Simulation summary

## C4H11NO2Te (Pmn21)
r2SCAN+D3(BJ) results
m_e*: 0.94 m0

## Mn3Co5Pt2 (P3m1)
MS-B86bl results
remark: doubtful
magnetization M: 1.74 μB/atom

## ordered Sc0.625Ga0.375N (P2/m)
PET-OMat-S (machine-learned potential) results
B_0: 196 GPa

## ordered Ga0.5Al0.5P0.5As0.5 (P3m1), +3% biaxial strain in the (0001) plane
MS2 results
hole effective mass (harmonic mean over directions): 0.226 m0
ΔE vs. the undeformed cell: 21.60 meV atom⁻¹
mean biaxial stress (tension positive): 5.148 GPa

## MnNi2 (P21/m), -1.5% uniaxial strain along [100]
MEAM (force field) results
average volume per atom: 11.4 A^3/atom

## ordered Ba0.75Sr0.25O (Amm2)
r²SCAN results
average volume per atom: 26.0 A^3/atom

## C12H12N2S2 (P-1)
r2SCAN+D3(BJ) results
computed lowest direct band-gap energy E_dir: 2.842 eV

## ZrGeSi2O8 (Pm)
HSE results
m_e*: 0.73 m0

## CaS2C2O6F6 (R-3), +2.4% biaxial strain in the (0001) plane
PET-OMat-S+D3(BJ) (machine-learned potential) results
average volume per atom: 15.8 A^3/atom

## HgPbF6 (R-3), on the lattice of HgRhF6
G0W0+BSE results
E_B of the lowest-lying direct exciton: 0.759 eV
real part of the complex refractive index at 589 nm with excitonic effects: 1.702

## ZrIrSn (P-62m)
r²SCAN results
E_form: -0.82 eV atom⁻¹

## GaAl3BN5 (R3m)
r²SCAN results
average volume per atom: 9.8 A^3/atom

## Pt2Au3 (I4/mmm)
MACE-MPA-0 (machine-learned potential) results
G_VRH: 35.29 GPa
Young's modulus E in the Hill approximation: 98.93 GPa
single-crystal elastic constant C11: 231.2 GPa
single-crystal elastic constant C12: 117.6 GPa
single-crystal elastic constant C13: 153.1 GPa
single-crystal elastic constant C33: 195.9 GPa

## hexagonal zinc telluride (P63mc), -0.8% biaxial strain in the (10-10) plane
HSE results
average volume per atom: 28.7 A^3/atom
observed: unstrained ZnTe (P63mc): volume = 27.59 Å³/atom (diffraction)

## MnSe (P63mc)
WC results
remark: not the ground state
magnetization M: 2.50 μB/atom

## TiNi5 (F-43m)
SevenNet-l3i5 (machine-learned potential) results
lowest ω_opt(Γ) (< 0 if imaginary): 42.46 cm^-1